Computed values

1. Hg<sub>2</sub>Mg<sub>2</sub>S<sub>3</sub>Se (No. 156): DFT (PBEsol) crystal density 5.220 g/cm³, average distance from each atom to its closest neighbor 2.509 Å, lattice parameter a 4.145 Å, c 13.36 Å, mean distance d<sub>avg</sub> of the 4 nearest atoms from the Mg site 2.490 Å
2. Ca<sub>2</sub>AlTaO<sub>6</sub> (No. 123): DFT (PBEsol) crystal density 5.531 g/cm³, average distance from each atom to its closest neighbor 2.033 Å, lattice parameter a 3.871 Å, c 7.695 Å, mean distance d<sub>avg</sub> of the 12 nearest atoms from the Ca site 2.746 Å
3. MgZn2Te3 (P3m1): DFT (PBEsol) crystal density 5.011 g/cm³, average distance from each atom to its closest neighbor 2.653 Å, lattice parameter a 4.362 Å, c 21.63 Å, mean distance d<sub>avg</sub> of the 4 nearest atoms from the Te site 2.684 Å
4. Cd<sub>2</sub>BiAsS<sub>6</sub> (No. 162), P-31m-type order, 33% pairs of dissimilar atoms: DFT (PBE) crystal density 4.564 g/cm³, average distance from each atom to its closest neighbor 2.545 Å, lattice parameter a 6.603 Å, c 13.51 Å
5. ReO3-type WO<sub>3</sub>: DFT-LDA crystal density 7.221 g/cm³, average distance from each atom to its closest neighbor 1.882 Å; vs expt.: WO3 (P21/c): density 7.16 g/cm³ (crystalline, approximate)
6. LaMg<sub>2</sub>Al<sub>3</sub> (No. 191): DFT (PBEsol) crystal density 3.456 g/cm³, average distance from each atom to its closest neighbor 2.896 Å, lattice parameter a 5.712 Å, c 4.566 Å, mean distance d<sub>avg</sub> of the 6 nearest atoms from the Mg site 2.816 Å
7. BaAg<sub>2</sub>Pb (No. 166): DFT (PBEsol) crystal density 8.077 g/cm³, average distance from each atom to its closest neighbor 3.011 Å, lattice parameter a 4.912 Å, c 16.54 Å, mean distance d<sub>avg</sub> of the 6 nearest atoms from the Pb site 2.898 Å
8. NaAg<sub>2</sub>BiS<sub>4</sub> (No. 121): DFT-LDA crystal density 4.879 g/cm³, average distance from each atom to its closest neighbor 2.494 Å, lattice parameter a 6.129 Å, mean distance d<sub>avg</sub> of the 4 nearest atoms from the Bi site 2.508 Å
9. Mg2ZrTiO6 (I4mm), at 5 GPa: DFT (PBE) crystal density 3.644 g/cm³, average distance from each atom to its closest neighbor 1.917 Å, shortest Ti–X distance (X any atom) 1.740 Å
10. Pb3CdTe4 (R-3m): DFT (PBEsol) crystal density 8.148 g/cm³, average distance from each atom to its closest neighbor 3.142 Å, lattice parameter a 4.483 Å, c 43.72 Å, mean distance d<sub>avg</sub> of the 6 nearest atoms from the Te site 3.167 Å
11. LiCuO (No. 139): DFT (PBEsol) crystal density 4.292 g/cm³, average distance from each atom to its closest neighbor 1.869 Å, lattice parameter a 8.353 Å, c 3.836 Å, shortest Cu–X distance (X any atom) 1.831 Å; vs expt.: a = 8.514, c = 3.809 Å (diffraction)
12. Pb2RuSnO6 (C2/m, No. 12): DFT (PBEsol) crystal density 9.402 g/cm³, average distance from each atom to its closest neighbor 2.110 Å, lattice parameter a 9.767 Å, lattice constant b 5.645 Å, c 5.748 Å, ∠(a, c) of the conventional cell 125.5 deg